Compound  Space group  Case  expt.  Method  Remark  Result
Ba2Ca2SiGeSe8  Pm  -  -  r²SCAN  -  V/N 28.7 Å³/atom
SrSbN  P2_1/m  -  -  GAM  -  calculated bandgap energy 0.00 eV
PbCaF4  I4_1/amd  -  -  PBEsol  without LO-TO splitting  top zone-centre optical mode 356 1/cm
CuSiP2  I-42d  -  -  HSE06  -  formation energy from the elements -0.10 eV/atom
AgAuS2  C2/m  +2% uniaxial strain along [100], other dimensions held  -  r2SCAN-L  -  calculated bandgap energy 0.00 eV
La2SbSe  C2/m  -  -  PBEsol  -  average DOS within approximately ±0.4 eV of the Fermi level 0.457 states/eV per atom
WRuIr2  Cmcm  -  -  PBEsol  -  lowest zone-center optical phonon frequency (negative if imaginary) 106.3 1/cm; λ 0.258; electron mean free path at 300 K 14.18 nm
Mg6Au2Pd  P-3m1  -  -  rMS-RPBEl  -  average DOS within approximately ±0.2 eV of the Fermi level 0.302 states/eV per atom
CaBeSi  F-43m  -  -  PBEsol  -  electron band mass 0.36 m0
HfTi2PtS8  C2/m  -  -  PBEsol  without LO-TO splitting  top zone-centre optical mode 346 1/cm
NbTiPtSe6  P3m1  -  -  r2SCAN+D3(BJ)  -  formation energy from the elements -0.89 eV/atom
AgScMnCl6  P312  -  -  HSE06  -  formation energy from the elements -1.71 eV/atom
InBiO4  Cmmm  -  -  r²SCAN  -  V/N 13.4 Å³/atom
Ta2O5  Pmmn  -1% biaxial strain in the (001) plane  -  PBEsol  without LO-TO splitting  top zone-centre optical mode 1024 1/cm
Cd5SSe2Te2  I4mm  -  -  PBEsol  -  formation energy from the elements -0.35 eV/atom
thortveitite (Sc2Si2O7)  -  -  volume 11.47 Å³/atom (diffraction)  SevenNet-0 (machine-learned potential)  -  V/N 11.8 Å³/atom
B7NP6  I-4m2  -1.2% uniaxial strain along [001]  -  HSE06  -  V/N 10.6 Å³/atom
BaHfN2O8  C2/m  -  -  PBEsol  without LO-TO splitting  top zone-centre optical mode 1074 1/cm
RuRh  P-6m2  -  -  r²SCAN  -  ρab (phonon-limited, 300 K) 9.997 μΩ·cm; phonon contribution to the c-axis resistivity at 300 K 11.25 μΩ·cm; λ 0.520; electron mean free path at 300 K 5.483 nm
Zn2GaAl3O8  R-3m  +2.4% biaxial strain in the (0001) plane  -  HSE06  -  calculated bandgap energy 5.12 eV
γ-CuBr  F-43m  at 1 GPa  CuBr (F-43m) at ambient pressure: volume 23.09 Å³/atom (diffraction)  MS0  -  V/N 22.1 Å³/atom
LaFeAl4Ge2  R-3m  -  -  optPBE-vdW  -  V/N 19.9 Å³/atom
Al2NP  R3m  -  -  PET-OMat-S (machine-learned potential)  without LO-TO splitting  top zone-centre optical mode 691 1/cm
MgPb2S2Se  I4/mmm  -  -  r²SCAN  -  harmonic mean of the directional hole effective masses 0.418 m0